DFT results

Formula & Symmetry & Case & Theory & Remark & Result & experiment \\
\hline
Ga₂Pd₂Sr & I4/mmm & wavelength: 633, thickness: 10 & PBEsol, for the best-conducting or the mean polarisation & above a zero of ε1 at 3.80 eV that is too damped to count & energy of the lowest plasmon for the best-conducting or the mean polarisation 12.47 eV & - \\
MoTi₃Y₂O₁₂ & P-1 & - & r2SCAN, of the electrons alone, at long wavelengths & - & refractive index 2.261; birefringence 0.113 & - \\
AlZnPS & R3m & - & GGA-PBE & - & calculated least direct gap 2.02 eV & - \\
AgNaAs₂Te₄ & R-3m & - & r2SCAN+rVV10 & without LO-TO splitting & top optical phonon 192 cm⁻¹ & - \\
AlScF₆ & R-3 & - & HSE & - & calculated least direct gap 9.41 eV & - \\
RuLiSi & P4/nmm & - & r²SCAN & - & volume 17.0 Å³ per atom & - \\
normal spinel magnesium aluminate & - & - & HSE & without LO-TO splitting & top optical phonon 774 cm⁻¹ & highest zone-centre phonon = 768 cm⁻¹ (cubic spinel, single crystal, confocal Raman) \\
CuNbP₂ & I-42d & - & r²SCAN & - & volume 19.9 Å³ per atom & - \\
MoSi & Pm-3m & wavelength: 633, thickness: 10 & GGA-PBEsol & - & contrast of the reflectance between polarisations at 633 nm 0 points & - \\
Tl2CdSnSe4 & I-42m & - & r²SCAN & - & electronic permittivity 8.49 & - \\
PbO (lead(II) oxide) & P4/nmm & - & r²SCAN & - & energy of formation -1.23 eV per atom & formation enthalpy = -218.99 kJ/mol (red, 298 K) \\
MgCu₂Te₂ & P-3m1 & - & GGA-PBE & - & net moment 0.00 μB per atom & - \\